DFT results

Sc₂SiSe₅ (P6₃/mmc, hexagonal) by r2SCAN+rVV10 -> ρ 4.28 g/cm3, energy above the convex hull of competing phases 156 meV/atom, cohesive energy 4.61 eV/atom
ZrSe₃ (zirconium triselenide) (P2₁/m, monoclinic) by r2SCAN+rVV10 -> shear elastic modulus 23 GPa, Young's modulus 56 GPa
thorium iron carbide ThFeC (P4₂/mmc, tetragonal) by PBEsol -> K_0 153 GPa
FeTiSiO5 (Cc) by r2SCAN+U (remark: not an altermagnet) -> spin polarisation of the current along its most favourable direction 0.00 %, maximum altermagnetic spin splitting 0.00 eV, average altermagnetic spin splitting 0.000 eV
GaS2 (Cc) by r2SCAN+rVV10 -> ΔE_f -0.54 eV/atom
HfTe₅ (hafnium pentatelluride) (P3̄m1, trigonal), no spin by r2SCAN+rVV10 -> average volume per atom 32.6 Å3/atom [observed: HfTe5 (Cmcm): volume 32.95 Å³/atom (diffraction)]
Ti2SnO4 (Pmma) by r2SCAN+U+rVV10 (remark: the magnetic order is undecided) -> maximum local moment m_max 0.23 μ_B, saturation magnetisation μ_0M_s 0.01 T, abs(P(E_F)) 24 %, E(lowest non-FM order) − E(FM) 0.0 meV per magnetic atom
Cr₂Si₅O₁₂ (P1̄, triclinic) by r2SCAN+U -> magnetic moment per atom 0.00 μB/atom
VAsO₄F (Pnma, orthorhombic) by r2SCAN+U+rVV10 -> theoretical band gap 1.52 eV
FePtSi (Pnma), (112) surface by r²SCAN -> surface energy σ 1.50 J m-2
copper scandium tantalum nitride CuSc₂TaN₄ (Pbcn, orthorhombic) by r²SCAN -> average volume per atom 12.0 Å3/atom
InZr3F13 (R-3m) by r2SCAN+rVV10 -> ΔE_f -3.78 eV/atom
W3MnSi8 (P4/mmm) by r²SCAN -> theoretical band gap 0.00 eV
beta-molybdenum monoboride(111) surface (Cmcm, orthorhombic) by r²SCAN -> vacuum work function 4.74 eV
high-temperature clinoenstatite (MgSiO3) (C2/c) by the RPA on two polymorphs -> random-phase approximation (RPA) correction to the energy with respect to the initial structure 0.0 meV/atom, E_RPA − E_RPA(start) 0.0 meV/atom
titanium iridium oxide TiIr₂O₇ (P2, monoclinic) by r2SCAN+rVV10 -> ΔE_f -1.57 eV/atom
Cu2TiO3 (C2/m) by r2SCANh -> magnetic moment per atom 0.00 μB/atom
HfZrCr4 (F-43m) by PBEsol -> K_0 200 GPa
Ag2InAlO4 (Pnnm) by r²SCAN -> ρ 6.87 g/cm3, energy above the convex hull of competing phases 40 meV/atom, cohesive energy 4.56 eV/atom
cobalt aluminum silicide Co₅AlSi₂ (R3̄m, rhombohedral), (112̄0) slab by r²SCAN -> vacuum work function 4.80 eV
iron palladium phosphide FePdP (Pnma, orthorhombic) by r²SCAN -> average volume per atom 12.6 Å3/atom
Zn₂AsN₃ (Imm2, orthorhombic) by r²SCAN -> theoretical band gap 0.69 eV
aluminum niobium molybdenum oxide AlNbMoO₇ (P2₁/c, monoclinic), no spin by r2SCAN+rVV10 -> ΔE_f -2.65 eV/atom
V4MnNiIrSn (Pmm2) by r²SCAN -> magnetic moment per atom 0.00 μB/atom